Computed values

Compound, Space group, Case, Functional, Remark, Result, experimental value
TiV2Ir, Ama2, "(110) surface, 9.8 Å film", r2SCAN+SOC, -, E_vac − EF 4.05 eV, -
WCrB2, I41md, "(110) surface, 4.3 Å film", HSE06, -, E_vac − EF 4.74 eV, -
HfZrCu6, Pmm2, "neutral Zr vacancy, 32-atom cell", r2SCAN+SOC, -, electronic DOS in a window of about ±0.4 eV centered on the Fermi energy 0.475 states/eV per atom, -
(010) Mo1 N2 W1 Zr1 surface, #9, film 5.2 angstroms in thickness, r²SCAN, -, electronic DOS in a window of about ±0.2 eV centered on the Fermi energy 0.403 states/eV per atom, -
Br2 Cl4 Pt1 Tl2, #139, "Sb_{Pt}, 1/4 substitution", r2SCAN+rVV10, -, total spin moment ms of the cell 0.999 μB; maximum local spin moment 0.193 μB, -
ilmenite CdSnO3, R-3, "Ir substituting for Cd, 1 in 8", MS-PBEl, doubtful: it includes the strain energy of another functional's geometry, substitution energy 4.10 eV, -
ilmenite-type LiNbO3, R-3, "Co substituting for Li, 12.5% Co", HSE06, doubtful, theoretical largest gap near EF 1.611 eV, undoped LiNbO3 (R3c): band gap = 4.0 eV (approximate)
4H-Ge, #194, "W_{Ge} (site 2 of 2), 1/32 substitution", PBEsol, -, total spin moment ms of the cell 1.997 μB; maximum local spin moment 1.086 μB, -
double perovskite Sr2InSbO6, -, -, r2SCAN+D3(BJ), -, theoretical largest gap near EF 2.733 eV; theoretical energy gap between occupied and unoccupied states 2.733 eV, "band gap = 4.2 eV (powder, diffuse reflectance)"
Au8 Ge1 Sb4 Si1 Sn2, #12, -, HSE06, doubtful: the cell and its end members may not have kept one structure, ΔH_mix relative to Au4SnGeSb2 (Imma) and Au4SnSiSb2 (Imma) 0.670 meV/atom, -
(001) Al12 Si1 surface, #204, film 7.6 angstroms in thickness, HISS, doubtful, electronic DOS in a window of about ±0.2 eV centered on the Fermi energy 0.309 states/eV per atom, -
In1 La1 Pd1 Pt1, #187, -, PET-MAD-S 1.6 (machine-learned potential), -, single-crystal elastic constant C44 29.47 GPa; polycrystalline Poisson's ratio ν (Hill average) 0.335; longitudinal wave velocity of the polycrystalline aggregate 3.490 km/s; transverse wave speed cT in a polycrystalline solid 1.737 km/s; Debye temperature from elastic constants 207.3 K, -
F6 Ga1 Na1 Sn1, #149, -, DD-RSH-CAM, -, theoretical largest gap near EF 7.340 eV; theoretical energy gap between occupied and unoccupied states 7.340 eV, -
(0001) A-type Tb2O3 surface, -, film 11.5 angstroms in thickness, r²SCAN, -, net spin moment 2.40 μB per atom, -
YCuO3, Pbcm, "Hg substituting for Cu, 1 in 8", HSE06, -, theoretical largest gap near EF 1.617 eV; theoretical energy gap between occupied and unoccupied states 1.617 eV; total spin moment ms of the cell 1 μB; maximum local spin moment 0.252 μB, -
(100) Te3 Ti1 Zr1 surface, #11, film 13.5 angstroms in thickness, PBEsol, -, surface energy 0.75 J/m^2, -
Cu1 In1 Si1 Te4, #82, "Mn_{Cu}, 1/5 substitution", HSE06, -, theoretical largest gap near EF 1.439 eV; total spin moment ms of the cell 4 μB; maximum local spin moment 4.398 μB, -
weberite Sr2Sb2O7, -, "V_{Sb}^{×} (site 1 of 2), periodic cell with 44 atoms", HSE06, -, theoretical largest gap near EF 0.684 eV; theoretical energy gap between occupied and unoccupied states 0.684 eV; total spin moment ms of the cell 5 μB, "undoped Sr2Sb2O7 (weberite, Imma): band gap = 4.0 eV"
Ba2 O6 Ru1 Ti1, #123, "P_{O} (next to 2 Ru), 1/18 substitution", PBEsol, -, electronic DOS in a window of about ±0.4 eV centered on the Fermi energy 0.282 states/eV per atom, -
Al6 Co1 Ni3 Ru2, #156, "V_{Co}^{×}, relative to the pure elements, supercell of 48 atoms", r2SCAN+rVV10, -, formation energy E_f 1.21 eV, -
beta-W, -, "Ni_{W} (12-fold site), 1/32 substitution", LDA, -, electronic DOS in a window of about ±0.4 eV centered on the Fermi energy 0.481 states/eV per atom, -
(101) As1 F1 La1 Rh1 surface, #129, film 3.6 angstroms in thickness, PBEsol+DMFT, -, maximum PM-phase persistent d-shell moment 0.000 μB; largest instantaneous d-shell moment m_inst 1.182 μB, -
NiBiF5, C2/c, "Cl substituting for F (site 1 of 3), 1 in 20", PBEsol+DMFT, not the ground state, maximum PM-phase persistent d-shell moment 1.930 μB; largest instantaneous d-shell moment m_inst 1.948 μB, -
(11-20) Sn2 Ta1 surface, #180, film 8.9 angstroms in thickness, PBEsol, -, electronic DOS in a window of about ±0.2 eV centered on the Fermi energy 0.623 states/eV per atom, -
PtPd6Ag, P4/mmm, -, r²SCAN, -, cell length a 3.930 Å; c-axis lattice parameter 7.905 Å; ρ_calc 12.81 g/cm3; ⟨dNN⟩ 2.771 Å; average distance between Ag and its 12 nearest neighbours 2.797 Å, -
ZrRh2, Pnma, "(100) surface, 8.3 Å film", HSEsol, doubtful: it includes the strain energy of another functional's geometry, surface energy 2.36 J/m^2, -
LaAu, -, "(001) film, about 9 Å thick", HSE06, -, theoretical bandgap energy 0.00 eV, -
Ge1 Mo3 Nb3 Sn1, #146, "N_{i}^{×}, periodic cell with 32 atoms", r2SCAN+SOC, -, electronic DOS in a window of about ±0.4 eV centered on the Fermi energy 0.429 states/eV per atom, -
Ba3CaS4, Cmmm, -, r²SCAN, doubtful, electron band mass 0.45 m0, -
MgFeIr2, Fm-3m, -, PBEsol, -, polycrystalline Poisson's ratio ν (Hill average) 0.297; longitudinal wave velocity of the polycrystalline aggregate 4.987 km/s; transverse wave speed cT in a polycrystalline solid 2.678 km/s; Debye temperature from elastic constants 371.9 K, -
(001) Au6 Mg1 Zn5 surface, #71, film 19.7 angstroms in thickness, r2SCAN+SOC, doubtful: it includes the strain energy of another functional's geometry, surface energy 0.99 J/m^2, -
β-As2Te3, R-3m, "Ca substituting for Te (6-fold site), 1 in 21", evGW0@r2SCAN, -, theoretical largest gap near EF 0.738 eV; theoretical energy gap between occupied and unoccupied states 0.738 eV, undoped As2Te3 (C2/m): band gap = 1.0 eV (298 K)